DFT results

Compound; Symmetry; Case; observed; Theory; Remark; Average volume per atom [Å3/atom]
PdNiSi; F-43m; -; -; DFT (PBE); -; 14.7
ZnInGaTe4; C2; -; -; PET-OMat-S (machine-learned potential); -; 33.3
PbPSe3; P21/c; -; -; vdW-DF2; -; 29.5
cubic gallium(III) arsenide; -; -; volume = 22.59 Å³/atom (diffraction); DFT (PBEsol); -; 23.0
Sn4Ge3; C2/m; biaxial ε∥ = -2.4%, (010) plane; -; DFT (PBE); -; 25.1
thenardite (Na2SO4); Fddd; +1.5% biaxial strain in the (001) plane; unstrained Na2SO4 (Fddd): volume = 12.67 Å³/atom (diffraction); MACE-MPA-0+D3(BJ) (machine-learned potential); -; 13.0
Sr2PbZrO6; P4/mmm; -; -; MACE-MPA-0 (machine-learned potential); -; 15.2
MoNb7N8; Pmmm; -; -; DFT (PBEsol); -; 10.4
In2GaAs3; Imm2; -; -; PBE+D3(BJ); -; 26.8
TiWGe; P-62m; biaxial ε∥ = +0.5%, (11-20) plane; -; DFT (PBEsol); -; 15.5
zinc-blende GaN; F-43m; -; GaN (P63mc): volume = 11.52 Å³/atom (diffraction); DFT (PBE); -; 12.2
ordered Mo0.5W0.5S2; P-6m2; biaxial ε∥ = +1.6%, (0001) plane; -; GFN1-xTB (tight binding); doubtful: it relaxed to a cell whose proportions differ from the given one's by over 8%; 17.8
YPd3Ge; P4mm; biaxial ε∥ = +2%, (001) plane; -; DFT (PBEsol); -; 18.1
PtNi3Si4; Pmc2_1; -; -; r2SCAN meta-GGA; -; 12.7
LaYCO; R3m; -; -; DFT (PBE); -; 17.4
NbW2Mo2; Fmm2; biaxial ε∥ = -0.75%, (001) plane; -; DFT (PBEsol); -; 15.7
3R-tungsten disulphide; -; ε_[0001] = +1%, uniaxial; unstrained WS2 (R3m): volume = 17.74 Å³/atom (diffraction); r²SCAN+D3(BJ); -; 18.1
rock-salt ZnS; Fm-3m; -; ZnS (16-layer polytype, P63mc): volume = 19.78 Å³/atom (diffraction); MACE-MPA-0 (machine-learned potential); -; 16.5
wurtzite magnesium telluride; -; initialized in the wurtzite phase; volume = 33.00 Å³/atom (diffraction); DFT (PBEsol); -; 33.4
B8NAs4Sb3; P3m1; -; -; DFT (PBEsol); -; 14.4
Pt2AgCu5; Cmmm; biaxial ε∥ = +0.75%, (010) plane; -; SevenNet-l3i5 (machine-learned potential); -; 13.7
β-trilithium phosphate; Pmn2_1; at a pressure of 3 GPa; Li3PO4 (Pmn21) at ambient pressure: volume = 9.72 Å³/atom (diffraction); PET-OMat-S+D3(BJ) (machine-learned potential); -; 9.2
ordered CdS0.25Se0.75; P4/mmm; -; -; rVV10; -; 23.3
SbGa3Al2N6; P3m1; -; -; DFT (PBEsol); -; 11.9